Simulation summary

crystal, symmetry, case, experimental value, theory, remark, CBM effective mass [m_0]
ordered W₀.₅Mo₀.₅O₃, No. 6, -, -, optB86b-vdW, doubtful, 0.85
PdSeO₃, No. 11, -, -, rev-vdW-DF2, doubtful, 1.86
Mg2Sc2InGaC4, I-42m, -, -, rSCAN, -, 0.26
ordered In₀.₅Ga₀.₅P, No. 156, -, "In0.5Ga0.5P (alloy, F-43m): electron mass = 0.092 m_e (film, optically detected cyclotron resonance)", PBEsol, -, 0.11
ZrSeS₂, No. 6, -, -, r²SCAN+D3(BJ), doubtful, 0.73
CsRbPdHgI₆, No. 119, -, -, PBE, doubtful, 0.44
Sc₂Al₃In₃O₁₂, No. 146, -, -, PBE, -, 0.35
Al₅AsSbP₃, No. 6, -, -, PBEsol, -, 0.29
YGe₂TaO₈, No. 119, -, -, PBE, doubtful, 0.46
Be₂ZnCd₃Te₆, No. 1, -, -, PBE, -, 0.12
BiSbTe3, P21/m, "sheet, 2 layers", -, PBE+D3(BJ), -, 0.09
Cd₂TiSnO₆, No. 146, -, -, LDA, -, 0.34
W₃MoSe₃S₃Te₂, No. 6, -, -, PBE, -, 0.69
Na₂PtH₄, No. 139, -, -, PW91, -, 0.54
AgLiH₄N₂, No. 43, -, -, PBE, -, 0.87
Pb₄S₂SeTe, No. 12, -, -, PBEsol, doubtful, 0.12
In₅Al₂GaTe₈, No. 5, -, -, LDA, -, 0.33
Sn₃SSe₅, No. 8, -, -, PBEsol+D3, -, 0.32
Lu₂VAsS₈, No. 119, -, -, PBE, -, 0.74
Ba₃Zn₃AsPTeO₁₄, No. 143, -, -, PBE, -, 0.46
LaYGeI₂, No. 160, -, -, PBE+D3(BJ), doubtful: the gap is so narrow that the bands may be inverted, 0.32
Mg₂GeO₂Se₂, No. 8, -, -, PBEsol, -, 0.27
NaMgVO₄, No. 63, -, -, rSCAN, -, 5.36
Ca₄Se₃O, No. 221, -, -, PBEsol, -, 0.38